DFT results

Calculations on MgS (P63mc, no. 186) with GGA-PBEsol yield a V/N of 23 Å³ per atom. When MgS (Fm-3m) is measured, the volume is 17.61 Å³/atom (diffraction).